Simulation summary

When β-TaRu is calculated with GGA-PBE, the density is 14.68 g/cm³, the mean distance to the nearest neighbour is 2.747 Å, the lattice constant a is 3.171 Å and the mean distance from the Ta site to its 8 nearest neighbours is 2.747 Å. Measurements on it find a = 3.187 Å (diffraction). Measurements on TaRu (L1_0, P4/mmm) find a density of 14.83 g/cm³.
When Ru2Co4InAl in R-3m is calculated with GGA-PBE, the density is 9.044 g/cm³, the mean distance to the nearest neighbour is 2.499 Å, the lattice constant a is 4.211 Å, the lattice constant c is 20.79 Å and the mean distance from the Ru site to its 14 nearest neighbours is 2.757 Å.
When orthorhombic NbZr3C2Ge2 in Cmm2 is calculated with r²SCAN, the density is 5.490 g/cm³, the mean distance to the nearest neighbour is 2.207 Å, the lattice constant a is 7.116 Å, the lattice constant b is 7.144 Å, the lattice constant c is 6.377 Å and the mean distance from the Nb site to its 4 nearest neighbours is 2.329 Å.
We ran r²SCAN on cubic double perovskite Cs2AgInI6 and found that its density is 4.918 g/cm³, its mean distance to the nearest neighbour is 3.206 Å, its lattice constant a is 11.91 Å and its mean distance from the I site to its 2 nearest neighbours is 2.977 Å.
When trigonal TaWSe4 in P-3m1 is calculated with PBE+D3(BJ), the density is 9.151 g/cm³, the mean distance to the nearest neighbour is 2.564 Å, the lattice constant a is 3.351 Å, the lattice constant c is 25.41 Å and the mean distance from the W site to its 6 nearest neighbours is 2.547 Å. In experiments on W0.50Ta0.50Se2 (alloy, CdCl2 type, R-3m), the density is 8.999 g/cm³ (powder, X-ray density).
When cubic Mo6PtSi in Pm-3 is calculated with GGA-PBEsol, the density is 11.17 g/cm³, the mean distance to the nearest neighbour is 2.488 Å, the lattice constant a is 4.916 Å and the mean distance from the Si site to its 12 nearest neighbours is 2.735 Å.
We ran GGA-PBE on hexagonal TmSb in P6_3/mmc and found that its density is 7.779 g/cm³, its mean distance to the nearest neighbour is 3.150 Å, its lattice constant a is 4.291 Å, its lattice constant c is 7.783 Å and its shortest distance from Tm to another atom is 3.150 Å.
When CdSnW2O8 in P2 is calculated with GGA-PBE, the density is 7.248 g/cm³, the mean distance to the nearest neighbour is 1.932 Å, the lattice constant a is 5.159 Å, the lattice constant b is 6.183 Å, the lattice constant c is 5.220 Å and the β of the conventional cell is 90.64 °.
We ran GGA-PBEsol on tetragonal ZrHfSe4 in P4/mmm and found that its density is 7.104 g/cm³, its mean distance to the nearest neighbour is 2.806 Å, its lattice constant a is 4.591 Å, its lattice constant c is 6.496 Å and its mean distance from the Se site to its 4 nearest neighbours is 2.812 Å.
When wurtzite CdS is calculated with r²SCAN, the density is 4.709 g/cm³, the mean distance to the nearest neighbour is 2.547 Å, the lattice constant a is 4.168 Å, the lattice constant c is 6.774 Å and the mean distance from the S site to its 4 nearest neighbours is 2.548 Å. Experiment gives CdS (P63mc) a density of 4.83 g/cm³ (hexagonal, 293 K) and a = 4.14, c = 6.71 Å (wurtzite, 300 K).
We ran GGA-PBE on tetragonal MgZnTe2 in P4/mmm and found that its density is 5.624 g/cm³, its mean distance to the nearest neighbour is 2.935 Å, its lattice constant a is 4.151 Å, its lattice constant c is 5.911 Å and its mean distance from the Te site to its 6 nearest neighbours is 2.942 Å.
We ran GGA-PBEsol on cubic TiPd2Ir in Fm-3m and found that its density is 12.75 g/cm³, its mean distance to the nearest neighbour is 2.675 Å, its lattice constant a is 6.179 Å and its mean distance from the Ir site to its 8 nearest neighbours is 2.675 Å.
When HfZrC2 in R-3m is calculated with r²SCAN, the density is 9.558 g/cm³, the mean distance to the nearest neighbour is 2.330 Å, the lattice constant a is 3.304 Å, the lattice constant c is 16.19 Å and the mean distance from the Zr site to its 6 nearest neighbours is 2.350 Å.
We ran GGA-PBEsol on rhombohedral PtNi3Al4 in R3 and found that its density is 7.843 g/cm³, its mean distance to the nearest neighbour is 2.423 Å, its lattice constant a is 6.583 Å, its lattice constant c is 8.107 Å and its mean distance from the Al site to its 13 nearest neighbours is 2.677 Å.
When orthorhombic AgIn2Au in Cmmm is calculated with LDA, the density is 11.03 g/cm³, the mean distance to the nearest neighbour is 2.770 Å, the lattice constant a is 2.988 Å, the lattice constant b is 5.762 Å, the lattice constant c is 9.345 Å and the mean distance from the Au site to its 10 nearest neighbours is 3.003 Å.
We ran GGA-PBE on trigonal PtPd2 in P-3m1 and found that its density is 14.71 g/cm³, its mean distance to the nearest neighbour is 2.781 Å, its lattice constant a is 2.787 Å, its lattice constant c is 6.847 Å and its mean distance from the Pd site to its 12 nearest neighbours is 2.788 Å.
When trigonal GePbCSn in P3m1 is calculated with rev-vdW-DF2, the density is 7.367 g/cm³, the mean distance to the nearest neighbour is 2.454 Å, the lattice constant a is 3.639 Å, the lattice constant c is 16.14 Å and the mean distance from the Pb site to its first shell of neighbours is 2.773 Å.
We ran GGA-PBE on Al3GaN4 in Pm and found that its density is 3.931 g/cm³, its mean distance to the nearest neighbour is 1.908 Å, its lattice constant a is 5.082 Å, its lattice constant b is 3.150 Å, its lattice constant c is 5.454 Å and its β of the conventional cell is 90.04 °.
We ran GGA-PBEsol on tetragonal Sc2V2IrCu in P4/mmm and found that its density is 7.933 g/cm³, its mean distance to the nearest neighbour is 2.701 Å, its lattice constant a is 2.993 Å, its lattice constant c is 10.46 Å and its mean distance from the Ir site to its 8 nearest neighbours is 2.611 Å.
When orthorhombic RbCeOSe in Pmm2 is calculated with GGA-PBEsol, the density is 4.366 g/cm³, the mean distance to the nearest neighbour is 2.545 Å, the lattice constant a is 3.953 Å, the lattice constant b is 5.419 Å, the lattice constant c is 5.691 Å and the mean distance from the Ce site to its 2 nearest neighbours is 2.185 Å.
When orthorhombic MgSn2O3 in Cmc2_1 is calculated with GGA-PBEsol, the density is 5.067 g/cm³, the mean distance to the nearest neighbour is 2.002 Å, the lattice constant a is 14.40 Å, the lattice constant b is 5.512 Å, the lattice constant c is 5.115 Å and the mean distance from the Sn site to its 4 nearest neighbours is 2.412 Å.
We ran GGA-PBEsol on cubic LiLu4GaS8 in F-43m and found that its density is 5.516 g/cm³, its mean distance to the nearest neighbour is 2.444 Å, its lattice constant a is 10.76 Å and its mean distance from the Ga site to its 4 nearest neighbours is 2.354 Å.
We ran GGA-PBEsol on cubic FeIr3 in Pm-3m and found that its density is 19.98 g/cm³, its mean distance to the nearest neighbour is 2.649 Å, its lattice constant a is 3.746 Å and its mean distance from the Fe site to its 12 nearest neighbours is 2.649 Å. Experiment gives it a density of 19.3 g/cm³ (chengdeite, X-ray density) and a = 3.792 Å (chengdeite).
When AlGaAs2 in Pm is calculated with GGA-PBEsol, the density is 4.488 g/cm³, the mean distance to the nearest neighbour is 2.452 Å, the lattice constant a is 9.552 Å, the lattice constant b is 4.004 Å, the lattice constant c is 9.552 Å and the β of the conventional cell is 92.86 °.
We ran GGA-PBE on orthorhombic Cu2S in Cmcm and found that its density is 5.214 g/cm³, its mean distance to the nearest neighbour is 2.224 Å, its lattice constant a is 3.961 Å, its lattice constant b is 7.003 Å, its lattice constant c is 7.309 Å and its mean distance from the Cu site to its first shell of neighbours is 2.259 Å. As measured, Cu2S (chalcocite, P21/c) has a density of 5.789 g/cm³ (X-ray density).
We ran GGA-PBEsol on tetragonal Ga2NP in P-4m2 and found that its density is 4.981 g/cm³, its mean distance to the nearest neighbour is 2.099 Å, its lattice constant a is 3.523 Å, its lattice constant c is 4.954 Å and its mean distance from the Ga site to its 4 nearest neighbours is 2.160 Å.
We ran GGA-PBEsol on Ba2ZnTeO6 in Fm-3m (-1% biaxial strain in the (001) plane) and found that its density is 6.987 g/cm³, its mean distance to the nearest neighbour is 2.143 Å, its shortest distance from O to its first shell of neighbours is 1.948 Å, its longest distance from O to its first shell of neighbours is 2.173 Å and its strain normal to the (001) plane is 1.276 %.
We ran GGA-PBE on tetragonal Pb2ZrSnO6 in P4/mmm and found that its density is 8.334 g/cm³, its mean distance to the nearest neighbour is 2.235 Å, its lattice constant a is 4.170 Å, its lattice constant c is 8.253 Å and its mean distance from the Sn site to its 6 nearest neighbours is 2.069 Å.
When hexagonal InP in P6_3/mmc is calculated with GGA-PBE, the density is 5.602 g/cm³, the mean distance to the nearest neighbour is 2.786 Å, the lattice constant a is 3.884 Å, the lattice constant c is 6.616 Å and the shortest distance from In to another atom is 2.786 Å. Experiment gives InP (F-43m) a density of 4.787 g/cm³ (300 K).
When YScSi2O7 in C2/c (C2 order with 33% unlike pairs) is calculated with GGA-PBE, the density is 3.620 g/cm³, the mean distance to the nearest neighbour is 1.738 Å, the lattice constant a is 10.36 Å, the lattice constant b is 8.858 Å, the lattice constant c is 6.754 Å and the β of the conventional cell is 116.6 °.
We ran GGA-PBE on hexagonal Ti2WC2Si in P6_3mc and found that its density is 7.668 g/cm³, its mean distance to the nearest neighbour is 2.208 Å, its lattice constant a is 3.084 Å, its lattice constant c is 17.44 Å and its mean distance from the W site to its 3 nearest neighbours is 2.124 Å.
When hexagonal Li5AgTe3 in P-62m is calculated with r²SCAN, the density is 3.773 g/cm³, the mean distance to the nearest neighbour is 2.761 Å, the lattice constant a is 7.943 Å, the lattice constant c is 4.232 Å and the mean distance from the Li site to its first shell of neighbours is 3.029 Å.